| compound | space group | system | method | remark | result | expt. |
|---|---|---|---|---|---|---|
| YScN2 | Pmm2, no. 25 | carbon at the nitrogen position (CN) (site 6 of 8), 1/16 substitution | PBEsol | - | theoretical E_LUMO − E_HOMO 0.000 eV | - |
| CuHg2GaSe4 | I-42m, no. 121 | neutral selenium monovacancy (VSe), 32-atom supercell, referenced to the pure elements | SCAN+rVV10 | doubtful: it includes the strain energy of another functional's geometry | formation energy E_f 2.04 eV | - |
| RhSb3S8 | R-3m, no. 166 | freestanding sheet, 2-layer stack | HSEsol | - | vacuum work function 5.31 eV | - |
| Th2Al2C3 (0 1 0) | Pnnm, no. 58 | film thickness 17.3 Å | optB86b-vdW | - | vacuum work function 3.35 eV | - |
| Ca2SnS4 | Pbam | (100) surface, 17.6 Å film | PBEsol | - | CBM depth below vacuum 5.00 eV | - |
| AuAgIn | I4mm, no. 107 | - | LDA | doubtful: it includes the strain energy of another functional's geometry | enthalpy of formation -0.06 eV/atom | - |
| BaCuSbSe3 | P2_1/m, no. 11 | - | PBEsol | - | Hill shear modulus 24.47 GPa; polycrystalline Young's modulus (Hill) 61.91 GPa; Hill-averaged Poisson ratio 0.265; longitudinal wave velocity of the polycrystalline aggregate 3.608 km s⁻¹; transverse wave speed cT in a polycrystalline solid 2.041 km s⁻¹ | - |
| ordered GaP0.5Sb0.5 | P1, no. 1 | cadmium at the gallium position (CdGa) (site 4 of 6), 1/12 substitution | TM | doubtful: it includes the strain energy of another functional's geometry | substitutional energy 1.03 eV | - |
| LaY4Al5 | P4/mmm, no. 123 | neutral yttrium-on-aluminum antisite (YAl) (14-fold site), 40-atom supercell | HSE06 | - | DOS near EF (about ±0.4 eV) 0.461 states/eV per atom | - |
| Cd2ZnSe3 | P3m1 | In substituting for Cd (site 2 of 2), 1 in 8 | r2SCAN+D3(BJ)-ATM | - | theoretical max. energy gap near EF 0.975 eV; theoretical E_LUMO − E_HOMO 0.000 eV | undoped Cd2ZnSe3 (alloy, P63mc): band gap = 1.99 eV (295 K, photoluminescence) |
| LaPtI | - | tellurium at the iodine position (TeI) in a sheet, 1/8 substitution | r2SCAN+D3(BJ) | doubtful | CBM depth below vacuum 4.87 eV | - |
| USbBi | P4/nmm | Pb substituting for Sb, 1 in 8 | PBEsol | - | DOS near EF (about ±0.4 eV) 2.304 states/eV per atom; spin polarization near the Fermi level 1.62 %; cell spin magnetic moment 0.355 μB; maximum atom-resolved spin moment 1.987 μB | - |
| MgNbPt2 | P4/mmm, no. 123 | neutral niobium monovacancy (VNb), 32-atom supercell, referenced to the pure elements | HSE06 | doubtful: it includes the strain energy of another functional's geometry | formation energy E_f 3.08 eV | - |
| TiCu3 | Pm-3m, no. 221 | - | r²SCAN | - | DOS near EF (about ±0.4 eV) 1.075 states/eV per atom; spin polarization near the Fermi level 32.60 %; maximum atom-resolved spin moment 0.975 μB | - |
| Y2VO5 | C2/c, no. 15 | - | AM05 | doubtful: it includes the strain energy of another functional's geometry | enthalpy of formation -3.16 eV/atom | - |
| Ti2Ir2In | P4/mbm, no. 127 | - | TM | - | DOS near EF (about ±0.4 eV) 0.654 states/eV per atom | - |